[r2SCAN] orthorhombic Fe₃NS₂ [No. 44]: compression modulus = 87 GPa
[r2SCAN+U] orthorhombic divanadium trioxide (V₂O₃) [No. 61]: compression modulus = 217 GPa; vs experimental value: V2O3 (R-3c): bulk modulus 173.5 GPa
[r2SCAN] HfMn [Pm-3m]: compression modulus = 67 GPa
[r2SCAN] MgNi2Pd9Te2 [Pm]: compression modulus = 135 GPa
[LDA] tetragonal Hf₂FeRh₂Sn₂ [No. 115]: compression modulus = 173 GPa
[PBEsol] orthorhombic YMnC₂ [No. 38]: compression modulus = 163 GPa
[r2SCAN] monoclinic Zr₄V₃CrAs₄ [No. 11]: compression modulus = 139 GPa
[r2SCAN+rVV10] monoclinic KAg₃Se₂ [No. 12]: compression modulus = 38 GPa
[r2SCAN+U] calcite-type vanadium(III) borate [No. 167]: compression modulus = 204 GPa
[r2SCAN] monoclinic yttrium(III) phosphate (YPO₄) [No. 14]: compression modulus = 136 GPa; vs experimental value: YPO4 (zircon, I41/amd): bulk modulus 149 GPa (300 K, synchrotron powder XRD)
[r2SCAN] tetragonal Li₂CuNbS₄ [No. 82]: compression modulus = 42 GPa
[r2SCAN+rVV10] In8P6S3 [Imm2]: compression modulus = 52 GPa
[r2SCAN] rhombohedral GdCuZn₂Cr₈S₁₆ [No. 160]: compression modulus = 91 GPa
[r2SCAN+U] monoclinic Mn₂TiWO₆ [No. 14]: compression modulus = 205 GPa
[r2SCAN+U] monoclinic Ti₂VO₆ [No. 14]: compression modulus = 212 GPa
[r2SCAN] monoclinic potassium aurate(III) (KAuO₂) [No. 14]: compression modulus = 64 GPa